First-principles data

Crystal, Symmetry, Case, Method, Remark, Result, observed
tetragonal TiAu4, I4/mmm, -, vdW-DF-cx, doubtful: it relaxed to a cell whose proportions differ from the given one's by over 8%, "near-Fermi-level density of states (DOS, window half-width ≈ 0.2 eV) 0.453 states/eV per atom", -
tetragonal CaCd4Zn2, I4/mmm, -, N12, -, "near-Fermi-level density of states (DOS, window half-width ≈ 0.2 eV) 0.294 states/eV per atom", -
D019 Fe3Ga, P63/mmc, +0.8% uniaxial strain along [0001], HSE06, -, "near-Fermi-level density of states (DOS, window half-width ≈ 0.2 eV) 0.395 states/eV per atom; electron spin polarization in an energy window around E_F -29.47 %; largest local magnetic moment (spin contribution) 3.086 μB", unstrained Fe3Ga (Fm-3m): ordered moment 2.5 μB (for Fe)
tetragonal Co2NiAl, P4/mmm, -3% [110] uniaxial strain, PBEsol, -, "near-Fermi-level density of states (DOS, window half-width ≈ 0.2 eV) 1.154 states/eV per atom; average v_F 1.946 10⁵ m/s; electron spin polarization in an energy window around E_F -69.85 %; largest local magnetic moment (spin contribution) 1.302 μB; E_strained − E_unstrained 8.765 meV/atom; axial stress under uniaxial loading (tensile positive) -8.979 GPa", -